First-principles data

## CsRbZn2P2 in P-3m1
DFT-HSE06 results
computed band gap: 1.34 eV

## (010) orthorhombic Mo4 Nb1 surface in Fmmm, 4.5 Å film
DFT-PBEsol results
computed band gap: 0.00 eV

## Ba2CaMgPt4Ga4 in C2/m
GAM results
computed band gap: 0.00 eV

## (110) orthorhombic C1 N1 Na1 S1 surface in Pnma, 9.6 Å film
HSE12s results
computed band gap: 4.29 eV

## (010) monoclinic Nb1 O6 Sn1 Ta1 surface in Cm, 3.8 Å film
DFT (LDA) results
computed band gap: 2.99 eV

## (100) orthorhombic ordered Rb0.5Li0.5Br surface in Immm, 10.7 Å film
r2SCAN+rVV10 results
computed band gap: 4.59 eV

## (100) orthorhombic Ge1 Ir1 surface in Pnma, 11.1 Å film
DFT-HSE06 results
computed band gap: 0.00 eV
expt.: bulk Ge1 Ir1 (Pnma): band gap 0 eV (a metal, no gap)

## tetragonal Ni1 Ru1 Si2 Sr1 in I-4m2
HISS+SOC results
computed band gap: 0.00 eV